ErOs$_{2}$Si$_{2}$ [I4/mmm, #139] by r2SCAN => mean atomic volume 16.5 Å³ per atom; vs observed: volume = 16.31 Å³/atom (diffraction)
AgCa$_{2}$Cu$_{3}$P$_{4}$ [P-4m2, #115] by PBEsol => enthalpy of formation -0.55 eV atom⁻¹
CsI$_{2}$ [C2/m, #12] by PBEsol => enthalpy of formation -1.28 eV atom⁻¹
Be3Zn3SiGe5As12 [C2] by PET-MAD-S 1.6 (machine-learned potential) => bulk modulus 69 GPa
Cr$_{2}$MnO$_{8}$Te [Cmmm, #65], neutral oxygen vacancy (next to 2 Cr and 1 Mn), 24 atoms/cell by HSE06 (remark: not the ground state) => density of electronic states g(E) within roughly 0.4 eV on either side of the Fermi level 0.026 states/eV per atom, spin polarisation near the Fermi level -73.11 %, total spin magnetic moment of the cell 18 μB, largest atomic spin magnetic moment 3.306 μB
CsGaP [Immm], (100) surface, 7.7 Å film by MGGAC => E$_{vac}$ − E$_{CBM}$ 2.86 eV
Cs$_{2}$FeH$_{6}$Na [P-3m1, #164], (11-20) facet, 9.2-Å-thick slab by PBEsol => IP 2.37 eV
Ca4PdIn [C2/c], (001) surface, 11.2 Å film by PBEsol => work function Φ 2.90 eV
AsGeSbZn [I2$_{1}$2$_{1}$2$_{1}$, #24] by LDA (remark: doubtful: it includes the strain energy of another functional's geometry) => mixing energy relative to ZnGeAs$_{2}$ and ZnGeSb$_{2}$ in the I-42d structure 26.85 meV per atom
Cd$_{2}$SeTe$_{2}$Zn [Cmc2$_{1}$, #36], (100) facet, 13.2-Å-thick slab by HSE06 => computed smallest valence-to-conduction band gap at the same k-point 2.223 eV
Mn4CuAl5 [P4/mmm], (110) surface, 7.8 Å film by r2SCAN (remark: doubtful) => surface formation energy 1.63 J/m2
Cd$_{2}$HgSe$_{6}$Zn$_{3}$ [Cm, #8] by vdW-DF => computed largest spacing between adjacent energy levels near the Fermi level 0.722 eV, computed highest occupied to lowest unoccupied eigenvalue gap 0.722 eV
AgVZr [P4/nmm, #129], (100) facet, 10.7-Å-thick slab by r2SCAN+SOC (remark: doubtful: it includes the strain energy of another functional's geometry) => surface formation energy 1.86 J/m2
Cu$_{3}$NiO$_{6}$ [Cmmm, #65] by HSE12s => largest atomic spin magnetic moment 1.217 μB
SSe$_{5}$Sn$_{3}$ [P31m, #157] by r2SCAN+D3(BJ) => elastic constant C$_{33}$ 28.03 GPa, elastic constant C$_{44}$ 8.99 GPa, isotropic Poisson ratio (VRH) 0.245
CoHfInIr [F-43m, #216], (110) facet, 6.7-Å-thick slab by PBEsol => work function Φ 4.46 eV